[r2SCAN+rVV10] Al3InP4 (Amm2), +1.5% uniaxial strain along [100]: theoretical lowest direct band-gap energy E_dir = 1.829 eV
[GGA-PBE] Ga1 Pb3 (P63/mmc), +2% biaxial strain in the (0001) plane: atomic volume = 30.0 Å^3/atom
[GGA-PBEsol] hexagonal diamond Sn (P63/mmc) (remark: without LO-TO splitting): highest Γ-point phonon frequency = 188 cm-1; vs observed: Sn (β-Sn, I41/amd): highest zone-centre phonon = 132.5 cm⁻¹ (Γ5 mode, neutron scattering)
[LDA] ordered Sn0.75Si0.25 (P-4m2), -1.5% biaxial strain in the (100) plane: E(ε) − E(0) = 4.824 meV per atom, average of the two in-plane principal stresses (tension taken as positive) = -1.618 GPa
[HSEsol] Cr2 Te3 (P-31c): largest local magnetic moment (spin contribution) = 3.399 μB; vs observed: ordered moment = 2.78 μB (for Cr, the largest of three Cr sites, by neutron scattering, on a single crystal)
[AM05] In1 Li1 Ni1 Zr2 (Cmmm): DOS within ~0.2 eV of EF = 0.858 states/eV per atom
[r2SCAN+D3(BJ)] Mo2 Nb1 Se8 W1 (Pmm2): DOS within ~0.4 eV of EF = 0.304 states/eV per atom
[r²SCAN] SnSi2 (Imm2) (remark: without LO-TO splitting): highest Γ-point phonon frequency = 470 cm-1
[r2SCAN+D4] ordered In0.75Ga0.25Te (P3m1): theoretical lowest direct band-gap energy E_dir = 0.570 eV
[HSE06@PBE] rock-salt BaS (Fm-3m): theoretical lowest direct band-gap energy E_dir = 3.124 eV; vs observed: smallest direct gap = 3.94 eV (NaCl type, single crystal, 2 K, direct gap at X point)
[GGA-PBEsol] KSrCO3F (P-6m2): atomic volume = 15.8 Å^3/atom; vs observed: volume = 16.07 Å³/atom (293 K, diffraction)
[GGA-PBEsol] Ce1 Dy1 Fe2 Si2 (P4mm), -1% biaxial strain in the (001) plane: εzz (z normal to the (001) plane) = 0.769 %